DFT results

[PET-OMAD-S (machine-learned potential)] WMoGe2Si2 (No. 38), +3% equibiaxial strain in (001): volume = 14.8 Å3/atom
[r²SCAN] bcc copper: near-Fermi-level density of states (DOS, window half-width ≈ 0.2 eV) = 0.293 states/eV per atom, Fermi velocity averaged over the Fermi surface = 11.40 10⁵ m/s
[GGA-PBEsol] InBBi2 (No. 160) (remark: doubtful): near-Fermi-level density of states (DOS, window half-width ≈ 0.2 eV) = 0.502 states/eV per atom
[PET-OMat-S (machine-learned potential)] Y2Sc2InN5 (No. 160), -3% equibiaxial strain in (11-20): volume = 12.5 Å3/atom
[GGA-PBEsol] Cr3Nb2WN6 (No. 65): net magnetization = 0.54 μB per atom
[SevenNet-l3i5 (machine-learned potential)] MgZnF4 (No. 65): isotropic shear modulus μ (Hill approximation) = 40.31 GPa, Young's modulus (Voigt–Reuss–Hill average) = 105.8 GPa
[PET-OMat-S+D3(BJ) (machine-learned potential)] anhydrous lithium hydroxide (LiOH) (No. 129), -1% equibiaxial strain in (001): ΔE vs. the undeformed cell = 0.556 meV/atom, direction-averaged in-plane stress σip (positive for tension) = -1.034 GPa
[PBE+D3(BJ)] bismuth(I) iodide (BiI) (No. 194): volume = 46.0 Å3/atom [lab value: BiI (C2/m): volume = 39.78 Å³/atom (diffraction)]
[DFT-LDA] KBiTi2O6 (No. 225): volume = 11.4 Å3/atom
[GGA-PBE] CdIn2Se2Te2 (No. 5): lattice parameter a = 8.694 Å, unit-cell parameter b = 12.15 Å, c = 6.222 Å, mass density = 5.277 g/cm3, mean distance to the closest neighbouring atom = 2.715 Å
[GGA-PBE] BaSrHfZrO6 (No. 47): E_f = -3.31 eV/atom
[PET-OMat-S (machine-learned potential)] CaMgNH (Imma): volume = 13.7 Å3/atom
[GGA-PBEsol] YInN2 (Cm) (remark: doubtful): mh* (harmonic average over directions) = 0.771 m₀
[GGA-PBEsol] In2GaAlN4 (I-4), -1.5% biaxial strain in the (001) plane (remark: doubtful): ε(0) = 11.5
[PET-OMAD-S+D3(BJ) (machine-learned potential)] α-trisilicon tetranitride (No. 159), +1.5% equibiaxial strain in (0001): volume = 10.6 Å3/atom [lab value: unstrained Si3N4 (P31c): volume = 10.49 Å³/atom (diffraction)]
[PET-OMat-S+D3(BJ) (machine-learned potential)] InGaS2 (No. 156): isotropic shear modulus μ (Hill approximation) = 19.79 GPa, Young's modulus (Voigt–Reuss–Hill average) = 49.38 GPa, elastic stiffness c11 = 90.04 GPa, elastic stiffness c12 = 26.12 GPa, elastic stiffness c13 = 10.64 GPa, elastic stiffness c33 = 42.96 GPa
[PBE0] magnesium titanium trioxide (MgTiO3) (No. 99): theoretical smallest valence-to-conduction band gap at the same k-point = 5.679 eV [lab value: MgTiO3 (R-3): band gap = 3.7 eV (298 K)]
[r²SCAN] SrAgMnAs2 (No. 119): volume = 22.2 Å3/atom
[r²SCAN] AgIn (No. 6), -0.8% equibiaxial strain in (001): lattice parameter a = 5.430 Å, unit-cell parameter b = 4.659 Å, c = 8.472 Å, mass density = 8.874 g/cm3, mean distance to the closest neighbouring atom = 2.873 Å, minimum distance from In to its nearest neighbors = 2.855 Å
[GGA-PBE] dilead silicate (Pb2SiO4) (No. 139): average electron effective mass = 0.33 m₀
[SevenNet-l3i5 (machine-learned potential)] MnPt2Ni9 (No. 164): isotropic shear modulus μ (Hill approximation) = 70.90 GPa, Young's modulus (Voigt–Reuss–Hill average) = 189.8 GPa, elastic stiffness c11 = 319.9 GPa, elastic stiffness c12 = 152.8 GPa, elastic stiffness c13 = 124.2 GPa, elastic stiffness c33 = 325.5 GPa
[MACE-MPA-0 (machine-learned potential)] NaLaTi2S6 (Amm2): E_f = -1.38 eV/atom
[DFT-LDA] HfSSe, atomically thin sheet: E_vac − E_VBM = 5.82 eV
[SevenNet-l3i5+D3(BJ) (machine-learned potential)] lanthanum lutetium oxide (LaLuO3) (No. 156) (remark: without LO-TO splitting): highest-frequency Γ mode without LO–TO splitting = 517 cm⁻¹
[PBE+D3(BJ)] TiTaSnSe6 (No. 156), pressurized to 4 GPa: lattice parameter a = 3.537 Å, c = 17.26 Å, mass density = 7.295 g/cm3, mean distance to the closest neighbouring atom = 2.595 Å, mean distance between the selenium site and the 3 closest atoms = 2.596 Å
[GGA-PBEsol] MgCdC12 (No. 191), pressurized to 15 GPa: near-Fermi-level density of states (DOS, window half-width ≈ 0.4 eV) = 0.166 states/eV per atom
[PBE+D3(BJ)] SbVSe4 (P63/mmc): lattice parameter a = 3.536 Å, c = 24.41 Å, mass density = 6.141 g/cm3, mean distance to the closest neighbouring atom = 2.654 Å
[GGA-PBEsol] TiMoP (No. 31), +2.4% equibiaxial strain in (001): near-Fermi-level density of states (DOS, window half-width ≈ 0.4 eV) = 0.595 states/eV per atom, direction-averaged in-plane stress σip (positive for tension) = 8.681 GPa
[r2SCAN+D3(BJ)] HfZrSe2Te2 (No. 10): lattice parameter a = 6.579 Å, unit-cell parameter b = 3.873 Å, c = 6.691 Å, mass density = 6.660 g/cm3, mean distance to the closest neighbouring atom = 2.743 Å, angle β between the conventional lattice vectors a and c = 93.05 degrees
[r2SCAN+rVV10] CdPb2CuO4 (No. 25), pressurized to 6 GPa: near-Fermi-level density of states (DOS, window half-width ≈ 0.2 eV) = 0.047 states/eV per atom, spin polarization around the Fermi energy = 46.68 %, largest atomic spin magnetic moment = 0.552 μB
[optB86b-vdW] vanadium(IV) carbide (VC) (No. 225), using the TaC cell parameters (remark: without LO-TO splitting): highest-frequency Γ mode without LO–TO splitting = 298 cm⁻¹
[GGA-PBEsol] Ni3Ag3GaBi (No. 25), pressurized to 5 GPa: lattice parameter a = 3.977 Å, unit-cell parameter b = 5.503 Å, c = 5.557 Å, mass density = 10.63 g/cm3, mean distance to the closest neighbouring atom = 2.554 Å, minimum distance from Ag to its nearest neighbors = 2.606 Å